1. ZnBaTe2O7 (No. 40), I substitutional on Te (I(Te)) (6-fold site), 1 in 8: DFT-PBEsol computed widest DOS gap near the Fermi level EF 1.508 eV, computed electronic gap between occupied and empty levels 0.209 eV
2. Sc15NaC12 (No. 146): DFT-HSE06 computed widest DOS gap near the Fermi level EF 0.884 eV, computed electronic gap between occupied and empty levels 0.000 eV
3. MgCdZn2Se4 (Pmm2), Be substituting for Mg, 1 in 4: DFT-HSE06 computed widest DOS gap near the Fermi level EF 2.284 eV, computed electronic gap between occupied and empty levels 2.284 eV
4. NbNa3S2Se2 (No. 42), neutral Nb vacancy (V(Nb)), 32-atom cell: r2SCAN+rVV10 computed widest DOS gap near the Fermi level EF 0.729 eV, computed electronic gap between occupied and empty levels 0.729 eV
5. delafossite copper indium oxide, Rh substitutional on In (Rh(In)), 1 in 7: HISS computed widest DOS gap near the Fermi level EF 2.922 eV, computed electronic gap between occupied and empty levels 2.922 eV
6. Zn8S3Te5 (Pm), Al substituting for Zn (site 6 of 8), 1 in 16: DFT-HSE06 computed widest DOS gap near the Fermi level EF 1.455 eV, computed electronic gap between occupied and empty levels 0.000 eV
7. AgInSe2 (R-3m), Ti substituting for In, 1 in 7: DFT-HSE06 computed widest DOS gap near the Fermi level EF 0.218 eV, computed electronic gap between occupied and empty levels 0.000 eV; vs lab value: undoped AgInSe2 (chalcopyrite, I-42d): band gap 1.24 eV (direct)
8. CdMg3Te4 (No. 115): DFT-HSE06 computed widest DOS gap near the Fermi level EF 2.701 eV, computed electronic gap between occupied and empty levels 2.701 eV; vs lab value: CdMg3Te4 (alloy, F-43m): band gap 2.8 eV (film)
9. HgNa2Se2 (No. 139): DFT-HSE06 computed widest DOS gap near the Fermi level EF 1.955 eV, computed electronic gap between occupied and empty levels 1.955 eV
10. ilmenite-type zinc metagermanate (No. 148): DD-RSH-CAM computed widest DOS gap near the Fermi level EF 6.105 eV, computed electronic gap between occupied and empty levels 6.105 eV
11. SnNiNa2O4 (No. 10), neutral Na-on-Ni antisite defect (Na(Ni)), 32-atom cell: DFT-HSE06 computed widest DOS gap near the Fermi level EF 2.425 eV, computed electronic gap between occupied and empty levels 0.396 eV, cell spin magnetic moment 5 μB, maximum atom-resolved spin moment 1.574 μB
12. CoSb2-type iridium dinitride, Te substitutional on Ir (Te(Ir)), 1 in 16: DD-r2SCANH computed widest DOS gap near the Fermi level EF 0.355 eV, computed electronic gap between occupied and empty levels 0.355 eV, cell spin magnetic moment 1 μB, maximum atom-resolved spin moment 0.249 μB